First-principles data

[AM05] cubic CuCd in Pm-3m, No. 221: V/N = 15.4 Å³ per atom
[optB88-vdW] Cd2Zn2S3Te in P3m1: V/N = 25.4 Å³ per atom
[DFT (PBEsol)] NbIr3 in Pm-3m, at 7.5 GPa: V/N = 14.3 Å³ per atom; vs lab value: NbIr3 (Pm-3m) at ambient pressure: volume 14.72 Å³/atom (diffraction)
[DFT-LDA] WAg in Pm-3m, at 4 GPa: V/N = 15.4 Å³ per atom
[MACE-MPA-0+D3(BJ) (machine-learned potential)] tetragonal germanium oxide (GeO2) in I4_1/amd, No. 141: V/N = 10.6 Å³ per atom; vs lab value: GeO2 (P42/mnm): volume 9.20 Å³/atom (diffraction)
[PET-OMAD-S (machine-learned potential)] trigonal In2GaTe3 in P-3m1, No. 164: V/N = 27.5 Å³ per atom
[DFT (r2SCAN)] monoclinic elemental silicon (Si) in C2/m, No. 12, +1.6% biaxial strain parallel to (001): V/N = 21.4 Å³ per atom; vs lab value: unstrained Si (Fd-3m): volume 20.02 Å³/atom (298 K, diffraction)
[rigid-ion Morse (force field)] GeSi2O6 in C222, -0.5% uniaxial strain along [001]: V/N = 14.9 Å³ per atom
[DFT (PBE)] Ta5As4 in I4/m: V/N = 18.7 Å³ per atom; vs lab value: volume 18.29 Å³/atom (diffraction)
[RPBE] AuAgIn in F-43m: V/N = 23.8 Å³ per atom
[SevenNet-0 (machine-learned potential)] CdZnSeTe in P3m1, +0.8% uniaxial strain along [11-20]: V/N = 29.8 Å³ per atom
[bond-order (force field)] cubic zinc telluride (ZnTe) in F-43m, No. 216, -1% biaxial strain parallel to (001): V/N = 27.2 Å³ per atom; vs lab value: unstrained ZnTe (F-43m): volume 28.22 Å³/atom (diffraction)